Computed values

When CsCdBr3 (P63/mmc) is measured, the optical gap is 4.1 eV (experimental value quoted from earlier work). r2SCAN+D4 predicts that CsCdBr3 [P6_3/mmc] has a calculated energy band gap of 3.56 eV.
vdW-DF-C09 gives a freestanding sheet of ordered HfSe1.5Te0.5 [Cm] (1 layer) (remark: doubtful: it includes the strain energy of another functional's geometry) a formation energy of -1.14 eV atom⁻¹.
PET-MAD-S 1.6 (machine-learned potential) predicts that Na4Br3F [Pm-3m] has a formation energy of -2.03 eV atom⁻¹.
GGA-PBEsol gives SnPtS4 [Imma] an average electron effective mass of 0.44 m₀.
r2SCAN meta-GGA gives Br incorporated on the S sublattice (BrS) (next to 3 Zr) in ZrMoS4 [P-6m2] (1 in 16) (remark: doubtful) a density of states within about 0.4 eV of the Fermi energy of 0.253 states/eV per atom.
MACE-MPA-0 (machine-learned potential) predicts that Ni6Ge2P [P-62m] has a formation energy of -0.40 eV atom⁻¹.
PET-MAD-S 1.6 (machine-learned potential) predicts that a neutral Se-site vacancy (VSe) (site 2 of 7) in Mg5ZnCdSe7 [Imm2] (28-atom cell, from the pure elements) has a formation energy of 3.49 eV.
PBE+D3(BJ) gives a freestanding sheet of Hg2GeO4 [Fddd] (2 layers) an EA of 4.34 eV.
PBEsol+D3 predicts that ordered BeTe0.5Se0.5 [P-4m2] (remark: doubtful: it includes the strain energy of another functional's geometry) has an E_mix (ref. BeTe and BeSe, both F-43m) of 32.15 meV atom⁻¹.
GGA-PBE gives a GeSc2Te4(100) slab [I-4m2] (8.9 Å film) an average distance from each atom to its closest neighbor of 2.812 Å, a height difference between the highest and lowest nuclei in the film of 6.942 Å and a minimum nearest-neighbour distance of 2.713 Å.
GGA-PBEsol predicts that Al incorporated on the Si sublattice (AlSi) (next to 3 Ge and 1 Si) in ordered Ge0.4Si0.6 [P-1] (1 in 18) has a substitutional energy of 0.46 eV.
r2SCAN+rVV10 predicts that GePb2SiC3Sn [Pmm2] has a density of states within about 0.4 eV of the Fermi energy of 0.053 states/eV per atom.